Crystal; Symmetry; Case; experiment; Theory; Result
ordered Cs₀.₅Na₀.₅CdSb; P3̄m1, trigonal; (112̄0) surface plane, d_slab = 4.8 Å; -; GGA-PBEsol; computed direct band gap 0.869 eV
La₂OSe₂; Cmc2₁, orthorhombic; (110) surface plane, d_slab = 16.1 Å; -; r²SCAN; computed direct band gap 2.002 eV
SSeW; Pnma, orthorhombic; two-dimensional structure, number of layers: 3; SSeW (alloy, P63/mmc): optical gap = 1.77 eV (1 layer, micro-photoluminescence peak); HISS; "computed direct band gap 2.165 eV; orientationally averaged effective hole mass (harmonic average) 0.748 m_e"
S₃SbY; P2₁/m, monoclinic; (010) surface plane, d_slab = 8.1 Å; -; HSE; computed direct band gap 2.408 eV